DFT results

| compound | space group | case | theory | remark | result | measured |
|---|---|---|---|---|---|---|
| UWN4 | P4/mmm | (001) in-plane biaxial strain of +1.5%, no out-of-plane cell relaxation | r2SCAN | - | lowest optical phonon frequency at Γ (imaginary shown as negative) -471.3 cm⁻¹ | - |
| Hg3S2Se | P-4m2 | P-4m2 ordering, 44% unlike pairs | PET-OMat-S (machine-learned potential) | - | ΔEf -0.14 eV atom⁻¹ | - |
| GeW4Se10 | P-3m1 | - | r2SCAN+rVV10 | - | ΔEf -0.27 eV atom⁻¹ | - |
| Pb6SSe4Te | P3m1 | +1.2% biaxial strain parallel to (0001) | SevenNet-0 (machine-learned potential) | - | cell volume per atom 30.7 Å³/atom | - |
| In2Te | Fmm2 | +5.4% [100]/[010] shear strain | HSE06 | - | density of electronic states g(E) within roughly 0.2 eV on either side of the Fermi level 0.243 states/eV per atom; average Fermi velocity 7.932 10⁵ m/s | - |
| ZnGeIn2O5 | P3m1 | - | r2SCAN+rVV10 | - | average electron effective mass 0.23 m_0 | - |
| neodymium gallium oxide | Pm-3m | - | r2SCAN | - | cell volume per atom 11.3 Å³/atom | NdGaO3 (Pnma): volume = 11.44 Å³/atom (diffraction) |
| Co2Pd2Ni | I4mm | - | HSE06 | - | calculated energy gap 0.00 eV | - |
| Rb2CoF6 | Fm-3m | lattice parameters set to Cs2CoF6 values | PBEsol | - | net magnetic moment μ 0.11 μB per atom | - |
| LaRuC2 | Cmcm | +1.5% shear strain between [001] and [100] | BEEF-vdW | - | density of electronic states g(E) within roughly 0.2 eV on either side of the Fermi level 0.556 states/eV per atom; E_strain 1.035 meV/atom; shearing stress 1.548 GPa | - |
| Ru4CoNi3 | Imm2 | - | PET-OMat-S (machine-learned potential) | without LO-TO splitting | highest optical phonon frequency at Γ 272 cm⁻¹ | - |
| NpBr3 | P63/m | - | HISS | - | calculated energy gap 4.37 eV | - |
| PtRhNiAl3 | P4mm | -1.2% strain applied along the [110] axis | v2-sregTM | - | density of electronic states g(E) within roughly 0.2 eV on either side of the Fermi level 0.331 states/eV per atom | - |
| Sc3FeSn | Pm-3m | - | BLYP | - | density of electronic states g(E) within roughly 0.2 eV on either side of the Fermi level 0.828 states/eV per atom | - |
| Ba2LaCoO6 | Fm-3m | +1% biaxial strain parallel to (001) | r2SCAN | doubtful | density of electronic states g(E) within roughly 0.2 eV on either side of the Fermi level 0.545 states/eV per atom; E_strain 2.330 meV/atom | - |
| ordered Au2Sn0.5Ge0.5Sb | Cmmm | - | PBEsol | doubtful | energy relative to the P2/m ordering -2.476 meV/atom | - |